{"compound": "rhombohedral BrCs2F", "space_group": "No. 166", "method": "LDA", "calculated smallest direct gap [eV]": 3.953}
{"compound": "cubic CaTiF6 (calcium fluorotitanate)", "space_group": "No. 225", "method": "LDA", "calculated smallest direct gap [eV]": 4.834}
{"compound": "cubic Hg3S4Zn", "space_group": "No. 215", "method": "r2SCAN", "calculated smallest direct gap [eV]": 0.405}
{"compound": "orthorhombic As3Ga5P2", "space_group": "No. 44", "method": "HSE06", "calculated smallest direct gap [eV]": 1.931, "measured": "GaAs0.6P0.4 (alloy, F-43m): band gap 1.91 eV (300 K)"}
{"compound": "monoclinic Li2MgS4Sn", "space_group": "No. 10", "system": "on the lattice of Li2MgSnSe4", "method": "HSE06", "calculated smallest direct gap [eV]": 1.840}
{"compound": "rhombohedral BeS4TeZn4", "space_group": "No. 160", "method": "optB88-vdW", "calculated smallest direct gap [eV]": 0.310}
{"compound": "rhombohedral InN7Sc6", "space_group": "No. 148", "method": "GW (G0W0@HSE06)", "calculated smallest direct gap [eV]": 2.711}
{"compound": "rhombohedral CaIO6RbSr", "space_group": "No. 146", "system": "at 2.5 GPa", "method": "HSE06", "calculated smallest direct gap [eV]": 5.176}